Simulation summary

With HSE06, we obtain for CdZn4O5 (C2/m) a theoretical band gap E_g of 2.1 eV.

With PET-MAD-S 1.6+D3(BJ) (machine-learned potential), we obtain for SrCu2SiSSe3 (P1) a volume per atom of 22 Å^3/atom.

Calculations on Rb2Li2ThO4 (rubidium lithium thorium oxide) (C2/m, monoclinic) (+2.25% equibiaxial strain in (010)) with r²SCAN (remark: without LO-TO splitting) yield a highest Γ-point phonon frequency of 557 cm^-1.

Calculations on Ca2TiGeO6 (Fm-3m) with r²SCAN (remark: doubtful) yield an electron effective mass m* of 1.49 m0.

Calculations on Ba2Au3Si (Pmm2) with HSE06 (remark: without LO-TO splitting) yield a highest Γ-point phonon frequency of 313 cm^-1.

Calculations on CsRbZn2P2 (P-3m1) with HSE06 yield a theoretical smallest valence-to-conduction band gap at the same k-point of 1.426 eV.

Experimentally, unstrained SrAl2O4 (P21) has an optical gap of 6.5 eV (onset of fundamental absorption in VUV spectra). With LDA, we obtain for strontium monoaluminate (C2, monoclinic) (-0.75% equibiaxial strain in (010)) a theoretical band gap E_g of 4.1 eV.

Calculations on beryllia (I4/m, tetragonal) (+3% equibiaxial strain in (001)) with r²SCAN yield a strain energy per atom of 16.30 meV per atom and an average of the two in-plane principal stresses (tension taken as positive) of 10.75 GPa.

Calculations on ordered BaMnNiSb0.5As1.5 (C2, monoclinic) with PBEsol yield a mass density of 6.731 g/cm³, a ⟨d_NN⟩ of 2.595 Å, an a-axis lattice constant of 5.744 Å, a lattice parameter b of 12.61 Å, a lattice parameter c of 5.780 Å and a lattice parameter β (conventional cell) of 90.01 deg.

Calculations on In3GaTeSe3 (Pm) with r²SCAN yield an average high-frequency dielectric constant of 10.70 and an isotropically averaged refractive index n(λ → ∞) of 3.271.

With PBEsol, we obtain for the La-Ti-Pd-Rh compound LaTi2PdRh (Fmm2, orthorhombic) (remark: doubtful: it relaxed to a cell whose proportions differ from the given one's by over 8%) a volume per atom of 20 Å^3/atom.

With r²SCAN, we obtain for sodium metaaluminate (I-42d, tetragonal) a minimum optical phonon frequency ω_min at the Γ point (imaginary modes negative) of 144.9 cm^-1.

With r²SCAN, we obtain for Sr2HFCl2 (P-4m2, tetragonal) a volume per atom of 20 Å^3/atom.

Calculations on ordered In0.25Ga0.75P0.5As0.5 (Amm2, orthorhombic) with HSE06 yield a minimum optical phonon frequency ω_min at the Γ point (imaginary modes negative) of 60.95 cm^-1.

Calculations on HfWMo2Te8 (hafnium tungsten molybdenum telluride) (C2, monoclinic) with LDA yield a formation energy of -0.3 eV atom⁻¹.

Calculations on the Ni-Ag-In compound NiAg3In2 (Pm, monoclinic) (in the unit cell of AuAg3In2) with LDA yield a N(E) within ~0.2 eV of E_F of 0.381 states/eV per atom.

With r²SCAN, we obtain for the Ti-Pt-Pd compound TiPtPd2 (P4/mmm, tetragonal) a room-temperature resistivity of 11 μΩ·cm.

Calculations on LaSeO3H (P2_1/m, monoclinic) with r2SCAN+D4 yield a minimum optical phonon frequency ω_min at the Γ point (imaginary modes negative) of 35.64 cm^-1, an average high-frequency dielectric constant of 3.178 and an isotropically averaged refractive index n(λ → ∞) of 1.783.

With AM05, we obtain for the Ba-Pd-Cu-Ga compound BaPdCuGa (R3m, rhombohedral) (-1.5% equibiaxial strain in (0001)) (remark: doubtful) a strain energy per atom of 5.534 meV per atom.

Calculations on PtCuAl2 (Fm-3m) with LDA yield a volume per atom of 13 Å^3/atom.

With HISS, we obtain for MgMn2HgTe4 (Pm) (remark: not the ground state) a theoretical band gap E_g of 1.5 eV.

With MACE-MPA-0+D3(BJ) (machine-learned potential), we obtain for HfAgPO5 (C2/c, monoclinic) a minimum optical phonon frequency ω_min at the Γ point (imaginary modes negative) of 31.44 cm^-1.

With AK13, we obtain for Th2N2Se (P-3m1, trigonal) (under uniaxial strain of +2% in the [1-100] direction, other dimensions fixed) a theoretical smallest valence-to-conduction band gap at the same k-point of 2.537 eV.

Calculations on SnLiCsBr4Cl2 (C2, monoclinic) with SG4 yield an average high-frequency dielectric constant of 2.917 and an isotropically averaged refractive index n(λ → ∞) of 1.708.